crystal; space group; system; expt.; functional; remark; result
Ca2LaNbO6; I4/m, no. 87; -; -; r2SCAN; doubtful; hole effective mass (harmonic mean over directions) 1.583 m_0
magnesium metagermanate; P2_1/m, no. 11; -; MgGeO3 (phase not stated): formation enthalpy -1208.3 kJ/mol (298 K); LDA; doubtful: it includes the strain energy of another functional's geometry; formation enthalpy -2.38 eV per atom
Sr3Ga2O6; I4/mmm; -; -; GW (G0W0@r²SCAN); -; calculated bandgap 3.00 eV
PbTe3; P4/mmm, no. 123; with the lattice vectors of SnTe3; -; MS-PBEl; doubtful; "D(E) averaged from about 0.2 eV below to about 0.2 eV above E_F 0.438 states/eV per atom; Fermi-surface average of v_F 10.32 10⁵ m/s"
CsLiHgSe2; I-4m2; -; -; PBEsol; doubtful; "mean electronic dielectric constant ε_∞ 6.728; directionally averaged long-wavelength refractive index 2.594"
ilmenite-type calcium metastannate; -; -; -; r²SCAN+D3(BJ); -; formation enthalpy -2.55 eV per atom
ordered Rb0.5K1.5S; P-4m2, no. 115; -; -; PBEsol; -; effective mass of electrons 0.35 m_0
MgCaZn3O5; Imm2, no. 44; -; -; r2SCAN; -; "min. optical phonon freq. at Γ (imag. as negative) 69.64 1/cm; mean electronic dielectric constant ε_∞ 3.723; directionally averaged long-wavelength refractive index 1.929"
cobaltic fluoride; R-3c, no. 167; -; a = 5.035, c = 13.223 Å (295 K, time-of-flight neutron powder diffraction); r2SCAN; doubtful; "lattice constant a 5.002 Å; c-axis length 12.98 Å"
cadmium diarsenide; I4_122, no. 98; -4.5% (110) biaxial strain, out-of-plane dimension fixed; -; PET-OMat-S (machine-learned potential); -; min. optical phonon freq. at Γ (imag. as negative) 37.65 1/cm
Li2ZnBrCl3; Cm, no. 8; -; -; PBEsol; -; "isotropic aggregate V_S 1.598 km s⁻¹; Debye temperature derived from elastic moduli 185.9 K"
Nb10FeRe; I4/mmm; -; -; WC; -; net spin moment 0.04 Bohr magnetons per atom
CaZnGa3; I-4m2, no. 119; -; -; PBEsol; -; bulk elastic modulus 64 GPa
ZrPd2Au; I4/mmm, no. 139; -; -; PBEsol+DMFT; -; "maximum long-time d-shell magnetic moment in the paramagnetic phase 0.009 μB; instantaneous d-shell moment (maximum over sites) 0.726 μB; ratio of the quasiparticle effective mass to the band mass 1.006"
Pd2Si3; P6_3/mmc, no. 194; -; -; PET-OMat-S (machine-learned potential); -; "elastic stiffness c44 44.38 GPa; Poisson's ratio (Hill) 0.379; polycrystalline longitudinal sound velocity 5.411 km s⁻¹; isotropic aggregate V_S 2.391 km s⁻¹; Debye temperature derived from elastic moduli 318.1 K"
ordered In0.5Al0.5Sb; P-4m2, no. 115; -; -; HSE06; -; calculated bandgap 1.19 eV